Calculated properties

| Crystal | Space group | Case | Functional | Result | lab value |
|---|---|---|---|---|---|
| BaFe₂S₄ | P6₃22 | - | LAK | maximum site-projected spin moment 3.382 Bohr magnetons | - |
| lithium hydride | Fm3̄m | -1% biaxial strain in the (001) plane | AM05 | average volume per atom 8 A^3/atom | unstrained LiH (Fm-3m): volume = 8.16 Å³/atom (diffraction) |
| InAlSb2 | P-4m2 | -1% uniaxial strain along [100] | PBE0 | theoretical direct gap E_g,dir 1.915 eV | - |
| Heusler MnPd2Sb | Fm-3m | - | LDA | net magnetic moment μ 1.1 μB per atom | saturation moment per atom = 1.1 μB (powder) |